Computed values

| Compound | Space group | System | Functional | Remark | Result | experiment |
|---|---|---|---|---|---|---|
| rock-salt gallium nitride | - | +1.6% uniaxial deformation along [111] | r²SCAN | - | V/N 9.5 Å³ per atom | unstrained GaN (P63mc): volume = 11.52 Å³/atom (diffraction) |
| Eu4Sn2Si3Ge | Amm2 | - | PBE+U | - | V/N 26.0 Å³ per atom | - |
| Zr4Co4Sb3P | P-43m | - | PBE | - | computed E_gap 1.04 eV | - |
| rhombohedral BaTiO3 | R3m | at 15 GPa | PBE | without LO-TO splitting | highest Γ-point phonon frequency 509 cm^-1 | BaTiO3 (R3m) at ambient pressure: highest zone-centre phonon = 522 cm⁻¹ (single crystal, Raman scattering) |
| SnGeSi4O12 | C2 | pressurized to 2 GPa | PET-OMat-S+D3(BJ) (machine-learned potential) | - | V/N 12.8 Å³ per atom | - |
| TiPtS2Se2 | P3m1 | - | PBE+D3(BJ) | - | density of states N(E) averaged over approximately EF ± 0.4 eV 0.225 states/eV per atom | - |
| W2S3Se | Pmm2 | +2% uniaxial strain along [001], other dimensions held | PET-OMAD-S+D3(BJ) (machine-learned potential) | without LO-TO splitting | highest Γ-point phonon frequency 424 cm^-1 | - |
| tin silicide SnSi7 | P-43m | - | GW (G₀W₀@PBE) | - | computed lowest direct bandgap 0.692 eV | - |